DFT results

monoclinic Ba2BiTaO6, substitutional vanadium impurity at the bismuth site, 1 in 4 / DFT (PBEsol) / net μ_spin per cell: 2 μB / maximum local spin moment: 1.505 μB
KCO2H in Cmcm / DFT (r2SCAN) / E_f: -1.40 eV per atom; vs measured: formation enthalpy -679.7 kJ/mol, or -1.409 eV/atom (298.15 K, critically evaluated thermochemical data)
ScMnAsO in P4/nmm, neutral Sc interstitial, 32-atom cell / DFT (PBEsol) / electronic density of states near the Fermi level (within about 0.4 eV): 0.424 states/eV per atom / spin polarisation in the vicinity of the Fermi level: -6.26 % / maximum local spin moment: 1.597 μB
Nb5SiAs2 in I4/mcm / TM (remark: doubtful: it includes the strain energy of another functional's geometry) / E_f: -0.77 eV per atom
B19 VPt in Pmma, (001) surface, 19.0 Å film / BEEF-vdW / E_vac − E_F: 5.18 eV
SrIrNiZn, (11-20)-oriented slab, about 8 Å thick, with Pt for the outermost Ir / hybrid DFT (HSE06) / E_vac − E_F: 3.65 eV
La2Ir2Pt2P3 in I-4m2, neutral platinum vacancy, 36-atom cell, from the pure elements / BEEF-vdW (remark: doubtful: it includes the strain energy of another functional's geometry) / defect formation enthalpy ΔH_f: 1.50 eV
Mg2AuAg in Fm-3m / AM05 / electronic density of states near the Fermi level (within about 0.4 eV): 0.278 states/eV per atom
Fe2CoPt in I-4m2 / DFT (PBEsol) / magnetization M: 1.80 μB per atom
Hf2CrIn (110) in P4/mmm, 4.6 Å film / DFT (PBEsol) / mean NN distance: 2.644 Å / extent of the slab's atomic coordinates along the surface normal: 2.465 Å
RhZn in Pm-3m / DFT (PBEsol) / E_f: -0.37 eV per atom
Pt5CuP in P4/mmm, neutral interstitial nitrogen, 28-atom cell / DFT (LDA) / electronic density of states near the Fermi level (within about 0.4 eV): 0.600 states/eV per atom
BaSc2Pt2 in I4/mmm, neutral scandium vacancy, 25-atom cell / hybrid DFT (HSE06) / electronic density of states near the Fermi level (within about 0.4 eV): 0.488 states/eV per atom
TiAuAl (110) in I4mm, 10.4 Å film / AM05 (remark: doubtful: it includes the strain energy of another functional's geometry) / surface energy per unit area: 1.73 J m-2
ordered Sn0.25Ge0.75 in R-3m, substitutional aluminum impurity at the tin site, 1 in 8 / LAK / substitution energy E_sub: 0.07 eV
V2WSi5Ge in C2 / DFT (r2SCAN) / E_f: -0.32 eV per atom